First-principles data

Crystal	Space group	Theory	Remark	top zone-centre optical mode [cm-1]	experiment
beta-Cs2SO4	-	r2SCAN+D3	without LO-TO splitting	1136	-
CdTe	-	PET-MAD, harmonic, on a structure that the potential relaxed and DFT didn't	without LO-TO splitting	132	highest zone-centre phonon 141 cm⁻¹ (Raman scattering)
AlN	-	revPBE	without LO-TO splitting	697	AlN (F-43m): highest zone-centre phonon 646 cm⁻¹ (film, infrared spectroscopic ellipsometry)
alpha-CsCl	Pm-3m	DFT-PBEsol	without LO-TO splitting	93	CsCl (Pm-3m): highest zone-centre phonon 101 cm⁻¹ (film, far-infrared transmission)
Ag2WO4	Pnn2	optB86b-vdW	without LO-TO splitting	852	Ag2WO4 (Fd-3m): highest zone-centre phonon 912 cm⁻¹ (powder, micro-Raman)
GaAs	-	HSE06+D3	without LO-TO splitting	280	highest zone-centre phonon 268.2 cm⁻¹ (far-infrared ellipsometry)
3R-CuFeO2	-	revPBE	without LO-TO splitting	607	highest zone-centre phonon 692.3 cm⁻¹ (rhombohedral delafossite, single crystal, Raman spectroscopy)
NaNO2	Imm2	DFT-PBEsol	without LO-TO splitting	1341	highest zone-centre phonon 1327 cm⁻¹ (powder, Raman)
Ti2InC MAX phase	-	B3LYP	without LO-TO splitting	615	-
NiO	Fm-3m	optB88-vdW	without LO-TO splitting	350	highest zone-centre phonon 399 cm⁻¹ (at room temperature, by infrared reflectivity, on a single crystal)
BiTeI	P3m1	OFR2	without LO-TO splitting	152	highest zone-centre phonon 150 cm⁻¹ (trigonal layered ambient-pressure phase, single crystal, polarised Raman spectroscopy)
hexagonal MgB2	-	RPBE	without LO-TO splitting	677	-